When KO₃Br in R3m, No. 160 (under +3% shear between [0001] and [11-20]) is calculated with DFT-PBEsol (remark: without LO-TO splitting), the highest phonon wavenumber at q = 0 (without LO–TO splitting) is 770 cm-1. We ran MACE-MPA-0+D3(BJ) (machine-learned potential) on Mo₂SSe₂Te in P3m1, No. 156 (ε_biax = +1.5% in the (0001) plane, all other strains zero) (remark: without LO-TO splitting) and found that its highest phonon wavenumber at q = 0 (without LO–TO splitting) is 380 cm-1. When In₂AlSbAs₂ in P3m1, No. 156 (biaxial ε_∥ = +1.6%, (0001) plane) is calculated with PET-OMat-S+D3(BJ) (machine-learned potential) (remark: without LO-TO splitting), the highest phonon wavenumber at q = 0 (without LO–TO splitting) is 340 cm-1. We ran DFT-PBE on an atomically thin sheet of Sb₃GaSe₄Te₂ (+1.5% equibiaxial in-plane strain) (remark: without LO-TO splitting) and found that its highest phonon wavenumber at q = 0 (without LO–TO splitting) is 238 cm-1. We ran DFT (LDA) on SnSi₃ in P-4m2, No. 115 (ε_biax = +3% in the (001) plane, all other strains zero) (remark: without LO-TO splitting) and found that its highest phonon wavenumber at q = 0 (without LO–TO splitting) is 424 cm-1. We ran GFN1-xTB (tight binding) on h-BN in P63/mmc (+1% uniaxial strain along [1-100]) (remark: without LO-TO splitting) and found that its highest phonon wavenumber at q = 0 (without LO–TO splitting) is 1241 cm-1. In experiments on unstrained BN (hexagonal, AA' stacking, P63/mmc), the highest zone-centre phonon is 1366 cm⁻¹ (Raman spectroscopy). We ran PET-OMAD-S (machine-learned potential) on RbIn3Se2 in P-3m1 (on the lattice of RbAu3Se2) (remark: without LO-TO splitting) and found that its highest phonon wavenumber at q = 0 (without LO–TO splitting) is 181 cm-1. We ran DFT (LDA) on nickel disilicide in Fm-3m, No. 225 (biaxial ε_∥ = +1.2%, (001) plane) (remark: without LO-TO splitting) and found that its highest phonon wavenumber at q = 0 (without LO–TO splitting) is 351 cm-1. When CsBe₂BO₃F₂ in R32, No. 155 is calculated with DFT-PBE (remark: without LO-TO splitting), the highest phonon wavenumber at q = 0 (without LO–TO splitting) is 1256 cm-1. When Ni₂GaAl in Fm-3m, No. 225 is calculated with PET-OMat-S (machine-learned potential) (remark: without LO-TO splitting), the highest phonon wavenumber at q = 0 (without LO–TO splitting) is 296 cm-1. We ran PET-OMAD-S (machine-learned potential) on PtTaRu₂ in Fm-3m, No. 225 (remark: without LO-TO splitting) and found that its highest phonon wavenumber at q = 0 (without LO–TO splitting) is 162 cm-1. When In3AlO6 in R3 is calculated with MACE-MPA-0+D3(BJ) (machine-learned potential) (remark: without LO-TO splitting), the highest phonon wavenumber at q = 0 (without LO–TO splitting) is 626 cm-1. We ran GFN1-xTB (tight binding) on Cu₃AuCl₄ in I4/mmm, No. 139 (remark: without LO-TO splitting) and found that its highest phonon wavenumber at q = 0 (without LO–TO splitting) is 253 cm-1. We ran DFT (LDA) on K₄AsI in I4/mmm, No. 139 (remark: without LO-TO splitting) and found that its highest phonon wavenumber at q = 0 (without LO–TO splitting) is 160 cm-1. We ran SevenNet-0 (machine-learned potential) on AlLuO₃ in P3m1, No. 156 (remark: without LO-TO splitting) and found that its highest phonon wavenumber at q = 0 (without LO–TO splitting) is 779 cm-1. We ran MACE-MPA-0 (machine-learned potential) on Cd₂InAsO₂ in I4/mmm, No. 139 (remark: without LO-TO splitting) and found that its highest phonon wavenumber at q = 0 (without LO–TO splitting) is 396 cm-1. We ran non-SCC DFTB (tight binding) on beta-trisilicon tetranitride in P6₃/m, No. 176 (+2.25% axial strain along [0001] at fixed cross-section) (remark: without LO-TO splitting) and found that its highest phonon wavenumber at q = 0 (without LO–TO splitting) is 1086 cm-1. In experiments on unstrained Si3N4 (P63/m), the highest zone-centre phonon is 1047 cm⁻¹ (Raman). We ran DFT-PBE on cubic dirubidium sulfide (remark: without LO-TO splitting) and found that its highest phonon wavenumber at q = 0 (without LO–TO splitting) is 134 cm-1. We ran PBE+D3(BJ) on Al2PAs in R3m (remark: without LO-TO splitting) and found that its highest phonon wavenumber at q = 0 (without LO–TO splitting) is 426 cm-1. We ran DFT-PBE on rock-salt CsF in Fm-3m (+2% biaxial strain in the (001) plane) (remark: without LO-TO splitting) and found that its highest phonon wavenumber at q = 0 (without LO–TO splitting) is 116 cm-1. As measured, CsF (Fm-3m) has a highest zone-centre phonon of 127 cm⁻¹ (film, far-infrared transmission). When hcp copper is calculated with GFN1-xTB (tight binding) (remark: without LO-TO splitting), the highest phonon wavenumber at q = 0 (without LO–TO splitting) is 149 cm-1. When Li₂Nb₂O₃Te₃ in R3, No. 146 is calculated with SevenNet-l3i5 (machine-learned potential) (remark: without LO-TO splitting), the highest phonon wavenumber at q = 0 (without LO–TO splitting) is 545 cm-1. When ScSbSTe₂ in Cm, No. 8 is calculated with PET-OMAD-S (machine-learned potential) (remark: without LO-TO splitting), the highest phonon wavenumber at q = 0 (without LO–TO splitting) is 274 cm-1. When BaSrZr₂O₆ in Fm-3m, No. 225 is calculated with DFT (LDA) (remark: without LO-TO splitting), the highest phonon wavenumber at q = 0 (without LO–TO splitting) is 844 cm-1.